First-principles data

a trigonal Al2Ta6O11(0001) slab [P-3m1, #164] was studied in r2SCAN meta-GGA, where its γ_surf equals 1.26 J/m^2.
an orthorhombic BaAg8(100) slab [Cmcm, #63] was studied in r2SCAN meta-GGA, where its E_vac − EF equals 3.81 eV.
an orthorhombic Cs2RbBiTe3(111) slab [Pnma, #62] was studied in r2SCAN+rVV10, where its γ_surf equals 0.21 J/m^2.
orthorhombic CuSbTe2 (copper antimony ditelluride) [Pnma, #62] (temperature: 600, bands: hse06, carriers: electrons, doping: 19) was studied in r2SCAN's bands fitted to HSE06's (with spin-orbit coupling), where its bandgap of the input band structure (HSE06 with SOC) equals 0.63 eV.
monoclinic PtInSe [P21/c, #14] was studied in a learned potential, on a structure that the potential relaxed and DFT didn't, where its V_MLIP (MLIP-relaxed geometry, not DFT-relaxed) equals 20.58 Å³ per atom, its formation energy from a machine-learning potential on its own relaxed structure without DFT relaxation equals -0.468 eV/atom and its energy relative to competing phases from a machine-learning potential, on a geometry optimized with the potential but not with DFT equals 91 meV atom⁻¹.
Within optB86b-vdW, trigonal Sr2N (distrontium nitride) [P-3m1, #164] is found to have a ΔEf of -0.69 eV/atom.
Within r2SCAN meta-GGA, hexagonal TiBeSi [P-6m2, #187] is found to have a bulk modulus of 141 GPa.
YB3C3 [Pmma] was studied in r2SCAN meta-GGA, where its D_calc equals 3.50 g/cm^3, its E_hull (compound itself excluded from the hull) equals 139 meV atom⁻¹, its cohesive energy per atom equals 6.79 eV/atom and its electronic DOS g(EF) equals 0.10 per eV per atom.
monoclinic AlTaO4 (aluminum orthotantalate) [P2/c, #13] was studied in HSE06 hybrid DFT, where its volume per atom equals 10.0 Å³ per atom. As measured, AlTaO4 (C2/m) has a volume of 11.73 Å³/atom (diffraction).
Within HSE06 hybrid DFT, BaTa2O6 [Fm-3m] is found to have a computed min. direct gap of 3.43 eV. Experiment gives BaTa2O6 (tetragonal, P4/mbm) a band gap of 3.8 eV.
cubic Ag3Ge2Si3P6 [I-43m, #217] was studied in HSE06 hybrid DFT, where its computed bandgap equals 0.86 eV.
rhombohedral Dy2S3 (dysprosium sesquisulfide) [R-3c, #167] was studied in HSE06 hybrid DFT (remark: 4f levels left out), where its computed min. direct gap equals 3.67 eV and its computed band gap with SOC equals 3.36 eV. As measured, Dy2S3 (phase not stated) has a band gap of 2.85 eV. As measured, Dy2S3 (γ, Th3P4-defect structure, I-43d) has an optical gap of 3.0 eV (optical absorption edge).
triclinic Sc4Zr3O12 (scandium zirconate) [P-1, #2] was studied in HSE06 hybrid DFT, where its largest principal value of the lattice thermal conductivity tensor at 300 K (HSE06, phonon BTE) equals 3.98 W/m-K.
K3Sb7O9S3 [P63] was studied in r2SCAN meta-GGA, where its D_calc equals 3.94 g/cm^3, its E_hull (compound itself excluded from the hull) equals 3 meV atom⁻¹ and its cohesive energy per atom equals 3.83 eV/atom.
trigonal Lu2ZnS4 [P3m1, #156] was studied in r2SCAN+rVV10, where its bulk modulus equals 78 GPa.
Within r2SCAN+U, monoclinic Sr2AgCuO4 [C2/m, #12] is found to have a volume per atom of 15.1 Å³ per atom.